| formula | symmetry | case | functional | formation energy [eV per atom] | observed |
|---|---|---|---|---|---|
| ordered Hf<sub>0.25</sub>Zr<sub>0.75</sub>O<sub>2</sub> | P-1 | - | r2SCAN | -3.76 | - |
| Ac<sub>2</sub>AgO<sub>2</sub>P | P6<sub>3</sub>/mmc | - | r2SCAN | -2.45 | - |
| KMnS2 | P-1 | - | r2SCAN | -1.19 | - |
| dibarium silicide | Fm-3m | - | HSE06 | -0.35 | Ba2Si (Pnma): formation enthalpy -107 kJ/mol (powder, Knudsen effusion vapour pressures) |
| Ga<sub>7</sub>Pd<sub>3</sub> | Im-3m | - | r2SCAN | -0.42 | - |
| As<sub>2</sub>Cu<sub>2</sub>Hf | P-3m1 | - | r2SCAN | -0.51 | - |
| Ge3Te4 | R-3m | - | r2SCAN+rVV10 | -0.03 | - |
| GaHNi<sub>16</sub>Si<sub>31</sub> | R3m | nonmagnetic calculation | r2SCAN | -0.32 | - |
| Bi<sub>7</sub>CaCu<sub>7</sub>O<sub>8</sub>Se<sub>8</sub>Tc | Pm | - | r2SCAN | -0.82 | - |
| BiNaSr<sub>2</sub>Te | P4/nmm | - | r2SCAN+rVV10 | -1.33 | - |
| boron nitride | R3m | - | r2SCAN | -1.31 | BN (hexagonal, P63/mmc): formation enthalpy -59.97 kcal/mol (298 K, fluorine combustion calorimetry) |
| W4(N2H)(N3)23 | P1 | - | HSE06+D3 | 0.66 | - |
| yttrium molybdate | Pbcn | - | r2SCAN | -2.67 | - |
| Mg8Hg3NbTe12 | P1 | - | r2SCAN+rVV10 | -0.66 | - |
| Sr4Ru7Sb8 | C2/m | - | SCAN | -0.54 | - |
| AlCoFe<sub>2</sub>Ti<sub>2</sub> | P3m1 | - | r2SCAN | -0.38 | - |
| Rb3(SH)2(SeH) | P21/c | - | r2SCAN+rVV10 | -0.88 | - |
| B<sub>2</sub>C<sub>4</sub>Sc<sub>2</sub>Ti<sub>3</sub> | P6<sub>3</sub>/mmc | - | r2SCAN | -0.85 | - |
| NaPSr | P-62m | - | r2SCAN+rVV10 | -1.00 | - |
| CReTa | P4/nmm | - | r2SCAN | -0.50 | - |
| Al<sub>7</sub>Cr<sub>7</sub>O<sub>48</sub>Sb<sub>8</sub>SnTl | P1 | - | r2SCAN+U | -2.17 | - |
| Ca<sub>2</sub>Ge<sub>3</sub>Sc<sub>3</sub> | P6<sub>3</sub>/mcm | - | r2SCAN | -0.73 | - |
| Re2Se3S | P-1 | - | r2SCAN | -0.50 | - |
| Zr3GeO | Cmcm | - | r2SCAN | -1.62 | - |
| Li<sub>3</sub>NdOSeTe | P4/nmm | - | r2SCAN+rVV10 | -1.96 | - |
| GaPt | P4/mmm | - | r2SCAN | -0.49 | GaPt (P213): formation enthalpy -114.6 kJ/mol (298 K, direct synthesis calorimetry) |
| CeGaPt<sub>4</sub> | Cmmm | - | r2SCAN | -0.95 | - |
| Bi<sub>22</sub>GeIn<sub>24</sub>Te | Pmm2 | - | r2SCAN+rVV10 | -0.02 | - |
| GdTe | Fm-3m | - | r2SCAN | -1.56 | - |
| B<sub>6</sub>Hf<sub>2</sub>Y | P6/mmm | - | r2SCAN | -0.90 | - |
| rhombohedral AlBiO<sub>3</sub> | - | - | r2SCANh | -2.25 | - |
| Cd<sub>2</sub>Cu<sub>4</sub>MnTi<sub>6</sub> | I4/mmm | - | r2SCAN | -0.10 | - |